formula  symmetry  theory  result  expt.
intermetallic Ni2AgSn4  R-3m, #166  DFT-PBEsol  single-crystal elastic constant C33 154.2 GPa; single-crystal elastic constant C44 48.02 GPa; isotropic Poisson ratio (VRH) 0.307; longitudinal wave velocity of the polycrystalline aggregate 4.206 km/s; isotropic aggregate V_S 2.219 km/s; Debye temperature from elastic constants 274.6 K  -
Zr2TaGe2 (zirconium tantalum germanide)  P4/mbm, #127  DFT-PBEsol  single-crystal elastic constant C33 229.6 GPa; single-crystal elastic constant C44 120.3 GPa; highest zone-center phonon frequency of the computed cell 289.6 cm-1; isotropic Poisson ratio (VRH) 0.239; longitudinal wave velocity of the polycrystalline aggregate 5.583 km/s; isotropic aggregate V_S 3.269 km/s  -
intermetallic AgZn2Ga  R3m, #160  hybrid DFT (HSE06)  single-crystal elastic constant C33 144.7 GPa; single-crystal elastic constant C44 19.94 GPa; isotropic Poisson ratio (VRH) 0.382  -
gamma-MoC  P-6m2, #187  DFT (r2SCAN)  single-crystal elastic constant C33 899.7 GPa; single-crystal elastic constant C44 264.5 GPa; isotropic Poisson ratio (VRH) 0.213; longitudinal wave velocity of the polycrystalline aggregate 9.038 km/s; isotropic aggregate V_S 5.456 km/s; Debye temperature from elastic constants 824.4 K  MoC (hexagonal): Poisson's ratio 0.204; MoC (phase not stated): Debye temperature 620 K
BaGe3  I4/mmm  DFT-PBEsol  single-crystal elastic constant C33 110.0 GPa; single-crystal elastic constant C44 38.39 GPa; isotropic Poisson ratio (VRH) 0.203; longitudinal wave velocity of the polycrystalline aggregate 4.065 km/s; isotropic aggregate V_S 2.481 km/s; Debye temperature from elastic constants 285.1 K  Debye temperature 266 K (polycrystal, calorimetric, normal-state heat capacity)
Ta5AlSi2  I4/mcm  hybrid DFT (HSE06)  single-crystal elastic constant C33 398.1 GPa; single-crystal elastic constant C44 150.0 GPa; isotropic Poisson ratio (VRH) 0.222  -
Ga2SiS  I-42d, #122  vdW-DF2  single-crystal elastic constant C33 80.33 GPa; single-crystal elastic constant C44 36.92 GPa; isotropic Poisson ratio (VRH) 0.238; longitudinal wave velocity of the polycrystalline aggregate 5.055 km/s; isotropic aggregate V_S 2.964 km/s; Debye temperature from elastic constants 339.0 K  -
In4AlP4Sb  I-4m2, #119  DFT-PBEsol  single-crystal elastic constant C33 87.71 GPa; single-crystal elastic constant C44 37.47 GPa; isotropic Poisson ratio (VRH) 0.297; theoretical Vickers hardness (H_v, empirical model) 4.550 GPa; longitudinal wave velocity of the polycrystalline aggregate 4.714 km/s; isotropic aggregate V_S 2.534 km/s  -
ordered Ta5Ge2.5Si0.5  I422, #97  DFT-PBEsol  single-crystal elastic constant C33 345.2 GPa; single-crystal elastic constant C44 123.6 GPa; isotropic Poisson ratio (VRH) 0.261  -
intermetallic BaMgAg  P4/nmm, #129  DFT-PBEsol  single-crystal elastic constant C33 28.34 GPa; single-crystal elastic constant C44 11.51 GPa; isotropic Poisson ratio (VRH) 0.330; longitudinal wave velocity of the polycrystalline aggregate 2.784 km/s; isotropic aggregate V_S 1.403 km/s; Debye temperature from elastic constants 150.3 K  -
Pb2Cd2SnSe5 (lead cadmium tin selenide)  R-3m, #166  DFT-PBEsol  single-crystal elastic constant C33 81.91 GPa; single-crystal elastic constant C44 30.39 GPa; isotropic Poisson ratio (VRH) 0.322; longitudinal wave velocity of the polycrystalline aggregate 3.524 km/s; isotropic aggregate V_S 1.804 km/s; Debye temperature from elastic constants 204.5 K  -
AsSCl  P3m1  rVV10  single-crystal elastic constant C33 36.10 GPa; single-crystal elastic constant C44 10.57 GPa; isotropic Poisson ratio (VRH) 0.283  -
intermetallic Rh3NiZn4  P4/mmm, #123  DFT-PBEsol  single-crystal elastic constant C33 260.6 GPa; single-crystal elastic constant C44 117.3 GPa; isotropic Poisson ratio (VRH) 0.316  -
AgHg2TlS4 (silver mercury thallium sulfide)  I-42m, #121  DFT-PBEsol  single-crystal elastic constant C33 69.73 GPa; single-crystal elastic constant C44 22.76 GPa; isotropic Poisson ratio (VRH) 0.383  -
intermetallic Y2Pt4InAl  P-3m1, #164  DFT-PBEsol  single-crystal elastic constant C33 192.7 GPa; single-crystal elastic constant C44 54.09 GPa; isotropic Poisson ratio (VRH) 0.359; longitudinal wave velocity of the polycrystalline aggregate 4.088 km/s; isotropic aggregate V_S 1.918 km/s; Debye temperature from elastic constants 240.8 K  -
CsAgSnCl6 (cesium silver tin chloride)  P312, #149  DFT-PBEsol  single-crystal elastic constant C33 16.18 GPa; single-crystal elastic constant C44 5.77 GPa; isotropic Poisson ratio (VRH) 0.366; longitudinal wave velocity of the polycrystalline aggregate 2.524 km/s; isotropic aggregate V_S 1.160 km/s; Debye temperature from elastic constants 120.8 K  -
Mo2Ga2C  P63/mmc  DFT-PBEsol  single-crystal elastic constant C33 374.7 GPa; single-crystal elastic constant C44 85.21 GPa; isotropic Poisson ratio (VRH) 0.270  -
W4Mo3C7 (tungsten molybdenum carbide)  P-6m2, #187  hybrid DFT (HSE06)  single-crystal elastic constant C33 1021 GPa; single-crystal elastic constant C44 322.6 GPa; isotropic Poisson ratio (VRH) 0.208  -
intermetallic Pd3Al  I4/mcm, #140  DFT-PBEsol  single-crystal elastic constant C33 243.1 GPa; single-crystal elastic constant C44 67.02 GPa; isotropic Poisson ratio (VRH) 0.377; longitudinal wave velocity of the polycrystalline aggregate 5.013 km/s; isotropic aggregate V_S 2.230 km/s; Debye temperature from elastic constants 308.7 K  -
intermetallic Ca4MgIn3  R-3m, #166  DFT-PBEsol  single-crystal elastic constant C33 88.46 GPa; single-crystal elastic constant C44 19.19 GPa; highest zone-center phonon frequency of the computed cell 205.4 cm-1; isotropic Poisson ratio (VRH) 0.241; longitudinal wave velocity of the polycrystalline aggregate 4.069 km/s; isotropic aggregate V_S 2.378 km/s  -
intermetallic Y2Cu6Al  P-3m1, #164  DFT-PBEsol  single-crystal elastic constant C33 152.9 GPa; single-crystal elastic constant C44 38.00 GPa; isotropic Poisson ratio (VRH) 0.361; longitudinal wave velocity of the polycrystalline aggregate 4.682 km/s; isotropic aggregate V_S 2.183 km/s; Debye temperature from elastic constants 293.2 K  -
PdPtGe (palladium platinum germanide)  P4/nmm, #129  DFT (r2SCAN)  single-crystal elastic constant C33 310.9 GPa; single-crystal elastic constant C44 22.99 GPa; isotropic Poisson ratio (VRH) 0.387  -
intermetallic SrLa4  I4/mmm, #139  DFT-PBEsol  single-crystal elastic constant C33 38.27 GPa; single-crystal elastic constant C44 19.23 GPa; isotropic Poisson ratio (VRH) 0.224; longitudinal wave velocity of the polycrystalline aggregate 2.687 km/s; isotropic aggregate V_S 1.603 km/s; Debye temperature from elastic constants 159.0 K  -
TiNi2Si3 (titanium nickel silicide)  I4/mmm, #139  DFT-PBEsol  single-crystal elastic constant C33 332.4 GPa; single-crystal elastic constant C44 89.33 GPa; isotropic Poisson ratio (VRH) 0.284; longitudinal wave velocity of the polycrystalline aggregate 7.369 km/s; isotropic aggregate V_S 4.049 km/s; Debye temperature from elastic constants 568.9 K  -